Calculated properties

Calculations on the (100) surface of beta-TaON [P21/c] with DFT (PBEsol) yield a γ_surf of 1.41 J m⁻².
Calculations on AgAlP2Se6 [C2] with r2SCAN+D4 yield a density of 4.70 g/cm³ and an energy relative to competing phases of -40 meV atom⁻¹.
Calculations on barium gallium nitride (Ba3GaN3) [P63/m] with r2SCAN+rVV10 yield a magnetic moment of 0.00 μ_B/atom.
Calculations on Ba3BiNbO8 [R3m] (no spin) with r2SCANh yield a theoretical band gap E_g of 3.21 eV.
Calculations on Na4Ge2Se5 [P-1] with DD-r2SCANH with spin-orbit coupling yield a theoretical band gap E_g of 3.25 eV.
With r2SCAN+U, we obtain for Ca8La8Mn7Fe8SiO48 [P1] a shear modulus of 97 GPa and a Young's modulus E of 247 GPa.
Calculations on intermetallic La6CoSn2 [Amm2] with r2SCAN meta-GGA yield a largest local moment of 1.57 Bohr magnetons, a magnetization of 0.00 T, an absolute spin polarisation at the Fermi level of 0.00 % and a lowest energy among non-FM spin configurations, referenced to FM of -7 meV per magnetic atom.
Calculations on a (110) slab of erbium palladium antimonide (Er3Pd8Sb4) [Fm-3m] with r2SCAN meta-GGA yield a γ_surf of 1.13 J m⁻².
With r2SCAN meta-GGA, we obtain for Ba16YZr7O32 [P4/mmm] a bulk modulus K of 112 GPa.
With HSE06 hybrid DFT, we obtain for Tl3GeTe3 [P-1] a theoretical direct gap E_g^dir of 1.05 eV.
Calculations on Au(SeO3)Br [P-1] with r2SCAN+rVV10 yield a depth of the in-gap state of the self-trapped hole of 0.58 eV and a self-trapping energy E_ST of a hole of 0.08 eV.
With r2SCAN meta-GGA, we obtain for the neutral Nb vacancy (V(Nb)) in ordered Ta0.5Nb0.5O2 [I41/a] a net magnetic moment of the vacancy supercell relative to the pristine supercell of 0.00 Bohr magnetons.
Calculations on copper beryllium gallium telluride (CuBe2GaTe4) [I-4] with the study of doping limits (r2SCAN+rVV10, against HSE06's band edges) yield a p-type doping limit relative to the valence band maximum of 0.02 eV, an n-type doping limit below the conduction band minimum of 0.63 eV and a doping limit (lesser of n-type and p-type) of 0.02 eV.
With r2SCAN meta-GGA, we obtain for ruthenium iridium oxide (RuIrO4) [Cmmm] (species: O2) an energy cost of O2 loss of 2.89 eV per molecule and a first-step weight loss due to O2 release of 4.5 %.
Calculations on the (10-11) surface of K4Zr5O12 [P-3m1] with HSE06, as a correction to r2SCAN+rVV10 (remark: edges about 0.7 eV higher on a face of like energy) yield a HSE06 ionisation potential (IP) of 6.33 eV and an E_vac − E_CBM (HSE06, most stable face) of 1.72 eV.
With r2SCAN meta-GGA, we obtain for intermetallic YRuIn5 [P4/mmm] a bulk modulus K of 80 GPa.
Calculations on intermetallic La5RhGa2 [Pbam] with r2SCAN, harmonic yield a lowest zone-centre optical mode frequency calculated with r2SCAN (negative if imaginary) of 24 cm-1, a r2SCAN wavenumber of the highest optical mode at Γ excluding the non-analytical term of 133 cm-1, a lowest r2SCAN vibrational frequency among modes that double the unit cell (negative for an imaginary mode) of -5 cm-1 and a maximum phonon frequency (r2SCAN) of 136 cm-1.
With r2SCAN meta-GGA, we obtain for SrYCl5 [C2/c] a formation enthalpy of -2.70 eV/atom.
With r2SCAN meta-GGA, we obtain for a neutral Ir vacancy in Ca2Ir [I4/mcm] (Ir-rich) a formation enthalpy of 0.88 eV.
Calculations on La2CoO4 [P42/ncm] with r2SCAN+U yield a bulk modulus K of 131 GPa.
With r2SCAN meta-GGA, we obtain for LiCu3Ru2O6 [C2/m] an average volume per atom of 11.1 Å^3/atom.
Calculations on a (010) slab of Ag2HgGeS4 [Pc] (sites: 1) with the study of adsorption in the RPA (on RPBE's orbitals and r2SCAN's structures) yield an adsorption energy of CO in the random phase approximation of -0.03 eV.
Calculations on BaSb2O6 [P-31m] with HSE06 hybrid DFT yield a theoretical direct gap E_g^dir of 5.01 eV, a density of 5.58 g/cm³ and an energy relative to competing phases of -181 meV atom⁻¹.
With r2SCAN meta-GGA, we obtain for zirconium niobium oxide (Zr3NbO) [Pm-3m] an average volume per atom of 18.1 Å^3/atom.
In experiments on Li2CO3 (C2/c), the volume is 9.74 Å³/atom (diffraction). Calculations on monoclinic Li2CO3 with HSE06 hybrid DFT yield an average volume per atom of 9.8 Å^3/atom.
Calculations on AgCuGeSe3 [Cc] with HSE06 hybrid DFT yield a theoretical band gap E_g of 0.57 eV.
Calculations on rubidium chromium fluoride (RbCrF6) [R-3] with r2SCAN+U yield an energy relative to competing phases of -54 meV atom⁻¹.
With r2SCAN meta-GGA, we obtain for delta-Ce11O20 (remark: the magnetic order is undecided) a largest local moment of 0.50 Bohr magnetons, a magnetization of 0.10 T and a lowest energy among non-FM spin configurations, referenced to FM of 3 meV per magnetic atom.
With r2SCAN meta-GGA, we obtain for a (01-18) slab of yttrium hafnium nitride (YHf3N4) [R-3m] a WF of 1.86 eV.
Experimentally, ZnP2 (P43212) has a density of 3.51 g/cm³ (tetragonal). With r2SCAN meta-GGA, we obtain for alpha-ZnP2 [P43212] a density of 3.59 g/cm³, an energy relative to competing phases of -122 meV atom⁻¹ and a cohesive energy per atom of 3.08 eV/atom.
Calculations on sodium cadmium sulfide (Na2CdS2) [P3m1] (gap: HSE06, wavelength: 589, thickness: 500) with r2SCAN with independent particles and HSE06's gap, at long wavelengths yield a n(0) (IPA) of 2.15 and a long-wavelength birefringence in the independent-particle approximation of 0.035.
With r2SCAN+rVV10, we obtain for CaGa(HAsO4)(AsO4)·2H2O [P21] a density of 3.21 g/cm³, an energy relative to competing phases of 44 meV atom⁻¹ and a cohesive energy per atom of 4.33 eV/atom.